formula & symmetry & system & method & remark & highest optical phonon frequency at Γ [cm-1] & experiment \\
\hline
Bi$_{2}$MgSn$_{2}$ & R$\bar{3}$m & - & HSE06 & without LO-TO splitting & 157 & - \\
Hf$_{3}$N$_{2}$Te$_{2}$Zr & P3m1 & - & PBEsol & without LO-TO splitting & 494 & - \\
AlB2-type VB2 & P6/mmm & -2.4% biaxial strain in the (0001) plane, other dimensions held & r2SCAN & without LO-TO splitting & 1034 & - \\
BeCu$_{3}$Te$_{4}$ & P$\bar{4}$3m & - & N12 & without LO-TO splitting & 499 & - \\
C$_{10}$H$_{10}$Fe & P2$_{1}$/c & at 2 GPa & HSE06+D3(BJ) & without LO-TO splitting & 3306 & C10H10Fe (P21/c) at ambient pressure: highest zone-centre phonon = 3105 cm⁻¹ (powder, 295 K, FTIR in KBr pellet) \\
Rb2TiH5 & P4/mmm & - & SevenNet-l3i5 (machine-learned potential) & without LO-TO splitting & 1735 & - \\
PtS & P4$_{2}$/mmc & +1.5% biaxial strain in the (001) plane & PET-OMAD-S (machine-learned potential) & without LO-TO splitting & 457 & - \\
SnTe$_{2}$Zn & P3m1 & - & r2SCAN+D3(BJ) & without LO-TO splitting & 214 & - \\